{"compound": "BiMnO3", "space_group": "R3", "method": "r2SCAN+U", "largest atomic moment [μB]": 3.83, "magnetisation [T]": 0.75, "size of the spin polarisation at Fermi level [%]": 100, "lead of parallel spins over the best other order [meV per magnetic atom]": 28, "measured": "BiMnO3 (monoclinic perovskite, C2): ordered moment 3.2 μB (for Mn, 20 K, neutron powder diffraction); BiMnO3 (monoclinic perovskite, C2/c): saturation moment per atom 0.78 μB (ceramic, 5 K, magnetization)"}
{"compound": "Ba2MgCl6", "space_group": "Fm-3m", "method": "r2SCAN+rVV10", "calculated band gap [eV]": 4.75}